Within the study of a defect (r2SCAN+rVV10, against HSE06's band edges, with one trapped carrier's self-interaction removed), a Cu-for-Hg substitution (Cu(Hg)) in ordered Hg0.25Zn0.75Te (space group #31) is found to have a defect formation energy E_f (EF at midgap, most favorable chemical potentials) of -0.05 eV and a mid-gap defect formation energy minimised over sites and allowed chemical potentials of -0.05 eV.

A (110)-oriented surface of La16Pd15ZnSb32 (space group #121) was studied in r2SCAN+rVV10, where its surface formation energy equals 1.06 J/m².

Within DFT (r2SCAN), La3Pd4Ga4 (space group Immm) is found to have a ρ of 7.86 g/cm³, a formation energy with respect to competing phases of 17 meV per atom, an atomization energy per atom of 4.46 eV atom⁻¹ and a total DOS at the Fermi energy of 0.69 per eV per atom.

K2PdBr4 (space group P4/mmm) was studied in hybrid DFT (HSE06), where its computed minimum direct band gap equals 2.52 eV. When it is measured, the optical gap is 1.82 eV (single crystal, 8 K, optical absorption).

Within DFT (r2SCAN), a (114)-oriented surface of TiPt2Cu (space group #139) is found to have a surface formation energy of 2.24 J/m².

Ni5Zn2Si (space group #139) was studied in DFT (r2SCAN), where its mean atomic volume equals 11.0 Å^3/atom.

Within r2SCAN+rVV10, a (100)-oriented surface of theta-Al2O3 is found to have an ionization energy of 7.12 eV.

Within DFT (r2SCAN), a neutral N-site vacancy (V(N)) in Ta4N5 (space group #87) (N-rich regime) is found to have a formation energy of 2.66 eV.